First-principles data

Crystal; Symmetry; System; measured; Functional; Remark; Result
In2 N5 Sc2 Y1; R3m; -; -; MN12-SX; -; theoretical minimum direct energy gap 2.718 eV
Ba1 O2 Zn1; P3_121; -; -; HSE06 hybrid DFT; -; theoretical minimum direct energy gap 3.978 eV
Mg1 O3 Zn2; I-4m2; -0.75% biaxial strain in the (110) plane; Mg1 O3 Zn2 (alloy, P63mc): band gap = 3.99 eV (film, optical transmission); HSE06 hybrid DFT; -; theoretical minimum direct energy gap 3.167 eV
Hg1 Te3 Zn2; P3m1; +1.2% shear strain between [1-100] and [11-20]; -; DD-PBE0; -; theoretical minimum direct energy gap 0.739 eV
HgZnSSe; R3m; -1% biaxial strain in the (0001) plane; -; r2SCAN meta-GGA; doubtful: the gap is so narrow that the bands may be crossed or inverted; theoretical minimum direct energy gap 0.101 eV
O4 Rh1 Sc1 Zn1; Imma; -0.75% biaxial strain in the (100) plane; -; GW (G0W0@PBE); -; theoretical minimum direct energy gap 1.894 eV
Ca1 F6 Rb2 Zn1; Fm-3m; -; -; r2SCAN meta-GGA; -; theoretical minimum direct energy gap 6.676 eV
S3 Y2; P-3m1; -; S3 Y2 (monoclinic, P21/m): band gap = 2.58 eV; DFT-LDA; -; theoretical minimum direct energy gap 1.803 eV
ordered Sn0.5Si0.5O2; Pmn2_1; on the lattice of SnGeO4; -; DD-RSH-CAM; -; theoretical minimum direct energy gap 4.525 eV
Ca1 F6 He2 Sn1; Fm-3m; -; -; HSE06 hybrid DFT; -; theoretical minimum direct energy gap 8.463 eV
Mo3SSe4Te; Cm; -3.6% biaxial strain in the (100) plane, other dimensions held; -; HSE06+D3(BJ); -; theoretical minimum direct energy gap 1.797 eV
Fe2Al3Ga; C2; +1% biaxial strain in the (001) plane, other dimensions held; -; MN15; -; theoretical minimum direct energy gap 2.647 eV
ordered BeHg0.5Zn1.5O3; P3m1; -; -; CAM-B3LYP; -; theoretical minimum direct energy gap 4.060 eV
Cd3ZnTe3S; Pmm2; -2% uniaxial strain along [001]; -; DFT-LDA; -; theoretical minimum direct energy gap 0.241 eV
C7 Ge5 Ti2; R3m; -1.2% biaxial strain in the (0001) plane; -; DFT (PBEsol); -; theoretical minimum direct energy gap 1.370 eV
Ge1 S1 Se5 Sn2; P3m1; -; -; r2SCAN-L; -; theoretical minimum direct energy gap 0.605 eV
ordered In0.8Al0.2Sb0.6P0.4; Cm; +1% biaxial strain in the (001) plane; -; Hartree-Fock; doubtful: the k-mesh, or the interpolation on it, may be too coarse; theoretical minimum direct energy gap 5.881 eV
ordered Cd0.375Hg0.25Zn0.375S; P3m1; at 1.5 GPa; -; HSE06 hybrid DFT; -; theoretical minimum direct energy gap 1.638 eV
H; Pa-3; at 3 GPa; H2 (solid, P63/mmc): optical gap = 10.9 eV (electronic excitation threshold at zero pressure); RS-DDH; -; theoretical minimum direct energy gap 14.32 eV
Ga3AlPAs3; Pmm2; +1.5% uniaxial strain along [010], other dimensions held; -; DFT-LDA; -; theoretical minimum direct energy gap 0.817 eV
zinc-blende BeS; F-43m; +1% biaxial strain in the (110) plane; -; mBEEF; -; theoretical minimum direct energy gap 6.210 eV
chalcopyrite AgGaTe2; -; -1.5% uniaxial strain along [110]; unstrained AgGaTe2 (I-42d): band gap = 1.32 eV; DD-RSH-CAM; -; theoretical minimum direct energy gap 1.372 eV
ordered ZnS0.6Te0.4; Imm2; -; -; HSEsol; -; theoretical minimum direct energy gap 1.647 eV
Na2ZnSnSeS3; Cm; -; -; B1WC; -; theoretical minimum direct energy gap 2.185 eV
Bi1 F6 Li1; P312; -; -; HSE06 hybrid DFT; -; theoretical minimum direct energy gap 5.369 eV
AcRhH6; R-3m; -2% biaxial strain in the (0001) plane; -; sX-LDA; -; "theoretical minimum direct energy gap 2.801 eV; strain energy E_s 4.284 meV atom⁻¹; average in-plane normal stress (+ tensile, − compressive) -3.383 GPa"
ordered Mg0.8Hg0.2S; R3m; -; -; HSE06 hybrid DFT; -; theoretical minimum direct energy gap 2.312 eV
ordered In0.25Al0.75Sb; P3m1; -; -; HSE06 hybrid DFT; -; theoretical minimum direct energy gap 1.181 eV
YSH; P-6m2; -0.8% biaxial strain in the (11-20) plane; -; DD-r2SCANH; -; theoretical minimum direct energy gap 3.255 eV
ordered GaAs0.5Sb0.5; P3m1; at 8 GPa; GaAs0.5Sb0.5 (alloy, F-43m) at ambient pressure: band gap = 0.81 eV; HSE06 hybrid DFT; -; theoretical minimum direct energy gap 0.375 eV